Sn4S2SeTe (Pmmm, no. 47) by SevenNet-0 (machine-learned potential) -> V/N 27.7 Å³/atom
WSTe (R3m, no. 160) by PBE+D3(BJ) -> V/N 20.2 Å³/atom
MnPt2Fe (Pmmm, no. 47), uniaxial strain ∥ [010]: -1% by DFT-PBEsol -> V/N 13.6 Å³/atom
Li3Cl2Br (P-6m2, no. 187) by MS2 -> V/N 18.1 Å³/atom
AlH3 (Pnnm), -1.5% biaxial strain in the (010) plane by PET-OMat-S+D3(BJ) (machine-learned potential) -> V/N 9.1 Å³/atom; vs measured: unstrained AlH3 (Pnnm): volume = 9.52 Å³/atom (293 K, diffraction)
B32 ZnLi by DFT-PBE -> V/N 14.7 Å³/atom; vs measured: volume = 15.14 Å³/atom (diffraction)
Nb2CS (Pmc21), at 4.5 GPa by DFT-r2SCAN -> V/N 14.7 Å³/atom
GaAlIn2O6 (Cm, no. 8), biaxially strained by -1.5% in the (100) plane by SevenNet-0 (machine-learned potential) -> V/N 12.4 Å³/atom
B2CS (R3m, no. 160), pressurized to 1.5 GPa by PET-OMat-S (machine-learned potential) -> V/N 9.0 Å³/atom
BaSi6N8 (Imm2, no. 44), biaxially strained by +1% in the (100) plane by MACE-MPA-0 (machine-learned potential) -> V/N 12.5 Å³/atom
Ti3ZrSi3Ge (Pm, no. 6) by DFT-PBEsol -> V/N 15.5 Å³/atom
Ta2NbC3 (Immm) by DFT-r2SCAN -> V/N 11.2 Å³/atom